When Cs₄CrS₄ in #121 is calculated with GGA-PBEsol, the net magnetic moment μ is 0.22 μB/atom.

When VTaMoIr in #216 is calculated with PET-OMat-S (machine-learned potential), the B0 is 240 GPa.

We ran PET-OMAD-S (machine-learned potential) on CaIn2Te4 in I422 (-1.5% biaxial strain in the (001) plane) and found that its average volume per atom is 31.7 Å³ per atom.

When LaPt2Al2 in P4/nmm is calculated with SevenNet-0 (machine-learned potential), the B0 is 101 GPa.

When C₁₂H₄N₂Te₂ in #2 is calculated with PBEsol+D3(BJ), the theoretical Eg (direct) is 0.564 eV.

We ran r²SCAN on In₃Ga₄Sb₄As₃ in #160 and found that its average volume per atom is 28.8 Å³ per atom.

We ran PET-OMat-S (machine-learned potential) on Zr₆CrSb₂ in #189 and found that its Hill shear modulus is 46.27 GPa, its Young's modulus (Voigt–Reuss–Hill average) is 120.7 GPa, its elastic stiffness c11 is 160.3 GPa, its elastic stiffness c12 is 85.04 GPa, its elastic stiffness c13 is 73.78 GPa and its elastic stiffness c33 is 141.4 GPa.

We ran GGA-PBEsol on BaCu₂O₂ in #141 (+3% biaxial strain parallel to (110), zero out-of-plane strain) (remark: doubtful: two programs disagree under PBEsol) and found that its ΔE vs. the undeformed cell is 13.67 meV per atom.

We ran SevenNet-0 (machine-learned potential) on Hf2Ni4ZnAl in P-3m1 (remark: without LO-TO splitting) and found that its top zone-centre optical mode is 308 cm⁻¹.

We ran PBEsol+U on KNiO6I in P312 and found that its average volume per atom is 14.1 Å³ per atom.

When SrAg₂Se₂ in #15 is calculated with GGA-PBEsol, the lattice constant a is 5.041 Å, the lattice parameter b is 15.63 Å, the c-axis length is 6.119 Å, the D_calc is 6.359 g/cm3, the mean nearest-neighbour distance is 2.681 Å and the β (conventional cell) is 91.54 °.

When Sr₂LaRuO₆ in #2 is calculated with GGA-PBEsol, the average volume per atom is 14.5 Å³ per atom.

In experiments on C3Cl3N3 (Pmmn) at ambient pressure, the volume is 21.63 Å³/atom (diffraction). When C3Cl3N3 in C2/c (at 2 GPa) is calculated with HSE06+D3, the average volume per atom is 15.7 Å³ per atom.

When TiSi₂O₆ in #5 (uniaxial [010] strain of +3.6%) is calculated with GW (G₀W₀@PBE), the theoretical Eg is 7.24 eV.

We ran BEEF-vdW on PtAl₄Pb in #123 and found that its formation enthalpy is -0.19 eV/atom.

We ran HSE on In3Ga3AsP5 in Pm and found that its average volume per atom is 24.6 Å³ per atom.

We ran GGA-PBEsol on ordered Mg₀.₂₅Hg₀.₅Zn₀.₂₅Te in #160 and found that its formation enthalpy is -0.36 eV/atom.

When Ta₃Au₅ in #123 is calculated with BEEF-vdW, the density of states N(E) averaged over approximately EF ± 0.2 eV is 0.772 states/eV per atom.

In experiments on unstrained KNbO3 (P4mm), the volume is 12.98 Å³/atom (diffraction). We ran GGA-PBEsol on KNbO3 in P4mm (-1% biaxial strain in the (110) plane) and found that its average volume per atom is 12.6 Å³ per atom.

When unstrained SnS (alpha-SnS, orthorhombic Pnma) is measured, the band gap is 1.05 eV. We ran GW (G₀W₀@r2SCAN) on β-SnS in Cmcm (+3% biaxial strain in the (001) plane, other dimensions held) and found that its theoretical Eg is 1.06 eV.

We ran GGA-PBEsol on Cs₂Cd₂AsBi in #99 and found that its lowest zone-center optical phonon frequency (negative if imaginary) is 30.74 cm⁻¹.

We ran GGA-PBEsol on InP₃N₄ in #8 and found that its mean distance between the phosphorus site and the 3 closest atoms is 1.706 Å.

We ran optPBE-vdW on CrBrI₂ in #63 (remark: not the ground state) and found that its average electron effective mass is 0.80 m_0.

We ran rVV10 on Zr₄AuIn₃ in #123 (remark: doubtful: it includes the strain energy of another functional's geometry) and found that its formation enthalpy is -0.33 eV/atom.